First-principles data

compound  space group  system  theory  remark  result  observed
Au₃CuLiZr  R3m  -  MS0  -  mean density of states in a window of roughly ±0.4 eV centred on E_F 0.515 states/eV per atom  -
Mg2Y3Ag  P4/mmm  -  BLYP  doubtful: it includes the strain energy of another functional's geometry  E_form -0.19 eV atom⁻¹  -
AuBa₆PdPt₂  R3  substitutional Ni on the Pt site (Ni_Pt) (site 1 of 2), 1-in-6 replacement  WC  doubtful: it includes the strain energy of another functional's geometry  substitutional energy 2.63 eV  -
Ca₂Cu₄Ga₂La  C2/m  (110)-oriented surface, 7.8 Å thick film  r2SCAN+SOC  doubtful: it includes the strain energy of another functional's geometry  surface energy per unit area 1.10 J/m2  -
Ba₂InSr  P4mm  substitutional Cs on the Ba site (Cs_Ba) (12-fold site), 1-in-16 replacement  BEEF-vdW  doubtful: it includes the strain energy of another functional's geometry  substitutional energy 0.51 eV  -
Rb2NaIrCl6  P-3m1  (11-20) surface, 10.5 Å film  DFT-HSE06  -  IP 6.33 eV  -
AuInLu  P6̄2m  (101̄0)-oriented surface, 13.3 Å thick film  DFT-PBEsol  doubtful  mean density of states in a window of roughly ±0.2 eV centred on E_F 0.471 states/eV per atom  -
LaRhGeO  P4/nmm  (100) surface, 4.1 Å film  DFT-r2SCAN  doubtful: the k-mesh, or the interpolation on it, may be too coarse  mean density of states in a window of roughly ±0.2 eV centred on E_F 0.092 states/eV per atom  -
Y5Co2Cu  Fmmm  -  MS-B86bl  -  mean density of states in a window of roughly ±0.4 eV centred on E_F 1.029 states/eV per atom  -
N₅Ta₄V  P6̄m2  neutral O interstitial defect (Oᵢ), calculated in a cell of 40 atoms  mTASK  -  mean density of states in a window of roughly ±0.4 eV centred on E_F 0.082 states/eV per atom  -
PdAu2Zn6  C2/m  (100) surface, 12.5 Å film  DFT-HSE06  -  WF 4.13 eV  -
NbSi₆TaW  Fmm2  neutral Ta-on-Si antisite defect (Ta_Si) (next to 1 Nb, 5 Si, 1 Ta and 3 W), 27-atom supercell, referenced to the pure elements  DFT-r2SCAN  -  energy of formation 1.87 eV  -
MgO₃Zn₂  C222₁  (110)-oriented surface, 8.6 Å thick film  DFT-HSE06  -  computed min. direct gap 2.938 eV  MgO3Zn2 (alloy, P63mc): band gap = 3.99 eV (film, optical transmission)
TiMn2Ga5  I4/mmm  (100) surface, 3.8 Å film  DFT-r2SCAN  doubtful  surface energy per unit area 1.35 J/m2  -
ScTi₅Zn₇  R3m  -  DFT-PBEsol  -  E_form -0.20 eV atom⁻¹  -
CuBiIn4Se8  R3m  neutral Se vacancy (next to 1 Cu and 3 In), 28-atom cell, from the pure elements  GAM  doubtful: it includes the strain energy of another functional's geometry  energy of formation 0.76 eV  -
CsRbPdS2  Imm2  neutral Rb interstitial, 35-atom cell  DFT-HSE06  -  computed largest spacing between adjacent energy levels near the Fermi level 2.041 eV; computed ε(lowest unoccupied) − ε(highest occupied) 0.000 eV  -
PdZn₂Zr₃  P4/mmm  (101)-oriented surface, 12.5 Å thick film  HISS  -  WF 3.91 eV  -
NiCu5Al4  P3m1  In substituting for Al (site 2 of 4), 8.33% In  DFT-r2SCAN  doubtful  net magnetic moment of the simulation cell (spin only) 1.295 μB  -
Ti2WPd3Ge3  Amm2  neutral Ge vacancy (next to 6 Pd, 2 Ti and 1 W), 36-atom cell  DFT-r2SCAN  -  mean density of states in a window of roughly ±0.4 eV centred on E_F 0.664 states/eV per atom  -
L12 Ni₃Si  -  substitutional Au on the Si site (Au_Si), 1-in-8 replacement  MACE-MPA-0 (machine-learned potential)  -  substitutional energy 2.36 eV  -
Bi₃GaO₆  P2₁/c  (001)-oriented surface, 16.2 Å thick film  TASK  doubtful: the cells may differ in a second way, such as a distortion that only some of them made, so their differences needn't come from the stated change  IP 4.90 eV  -
GeAs2  Pbam  -  DFT (LDA)  -  computed min. direct gap 0.664 eV  band gap = 1.06 eV (orthorhombic GeAs2 type)
FeCo7Ni2  P3m1  Ru substituting for Co (site 2 of 7), 14.3% Ru  DFT (LDA)  -  mean density of states in a window of roughly ±0.4 eV centred on E_F 1.268 states/eV per atom; spin polarisation near the Fermi level -29.01 %; net magnetic moment of the simulation cell (spin only) 12.35 μB; max. atomic spin moment m_s 2.300 μB  -
BaIrO₆Pt  P312  -  DFT-PBEsol  doubtful  elastic constant C44 31.19 GPa; Poisson's ratio from the Hill-averaged bulk and shear moduli 0.347; polycrystalline P-wave velocity 4.207 km s⁻¹; transverse acoustic velocity v_T in polycrystalline form 2.038 km s⁻¹; Debye temperature derived from elastic moduli 276.8 K  -
Ni3Ga2Al  P-3m1  Zn substituting for Ga, 1 in 12  DFT-r2SCAN  -  mean density of states in a window of roughly ±0.4 eV centred on E_F 0.456 states/eV per atom  -
FeMn₂Ni₂Pd  P4mm  (110)-oriented surface, 5.8 Å thick film  DFT-HSE06  -  magnetic moment 2.30 μB/atom  -
C₄K₃N₄O₂Re  P1̄  substitutional B on the C site (B_C) (site 1 of 2), 1-in-8 replacement  HISS  -  computed ε(lowest unoccupied) − ε(highest occupied) 2.478 eV; net magnetic moment of the simulation cell (spin only) 1 μB; max. atomic spin moment m_s 0.389 μB  -
BGa₄P₅  R3m  -  optB86b-vdW  -  computed min. direct gap 0.695 eV  -
Al₆BaPt₄  P6̄m2  neutral Pt vacancy (V_Pt) (8-fold site), calculated in a cell of 33 atoms  DFT-PBEsol  -  mean density of states in a window of roughly ±0.4 eV centred on E_F 0.378 states/eV per atom  -
Ca₂IrRh₃  R3̄m  substitutional Pt on the Ir site (Pt_Ir), 1-in-4 replacement  LDA (VWN)  -  mean density of states in a window of roughly ±0.4 eV centred on E_F 1.082 states/eV per atom  -
L12 Rh₃Ti  -  -  r2SCAN+SOC  -  mean density of states in a window of roughly ±0.2 eV centred on E_F 0.866 states/eV per atom; avg. Fermi velocity v_F 4.187 10⁵ m/s  -